How well do first-principles methods describe LaCu2Ge2 (I4/mmm)?

Lattice constant a: measured: 4.265 Å (CeAl2Ga2 type) | calculated: DFT-r2SCAN 4.218 Å; DFT-PBE 4.24 Å; DFT-PBEsol 4.176 Å
Debye temperature: measured: 350 K (single crystal, calorimetric, low-temperature linear fit of C/T vs T^2) | calculated: DFT-r2SCAN 345 K
Lattice constant c: measured: 10.17 Å (CeAl2Ga2 type) | calculated: DFT-PBEsol 10.09 Å; DFT-PBE 10.25 Å; DFT-r2SCAN 10.16 Å